Q: What does r2SCAN meta-GGA give for Sn2ScLiO6 (R3, No. 146)?
A: The cell volume per atom is 11.5 Å³ per atom.

Q: What does DFT (PBEsol) give for Mg4MnCd3S4Te4 (Cm) (+3% uniaxial strain along [010])?
A: The cell volume per atom is 27.9 Å³ per atom.

Task: estimate the r2SCAN meta-GGA result for Fe2CoMgB (P4/mmm, No. 123).
Answer: cell volume per atom 12.0 Å³ per atom

Task: estimate the DFT (PBEsol) result for SnTl2F6 (Fm-3m, No. 225).
Answer: cell volume per atom 17.9 Å³ per atom

Task: estimate the rev-vdW-DF2 result for Fe4STe3 (P4mm, No. 99) ((001) plane strained biaxially by +1.5%).
Answer: cell volume per atom 20.5 Å³ per atom

Q: What does DFT-LDA give for Mo2TiSi3Ge3 (C2, No. 5)?
A: The cell volume per atom is 14.1 Å³ per atom.

Q: What does N12-SX give for Al3In3As2Sb4 (P3m1, No. 156)?
A: The cell volume per atom is 29.9 Å³ per atom.

In the lab, InSb (F-43m) shows a volume of 33.98 Å³/atom (diffraction).
Task: estimate the PET-OMAD-S (machine-learned potential) result for InSb (Cmcm).
Answer: cell volume per atom 27.2 Å³ per atom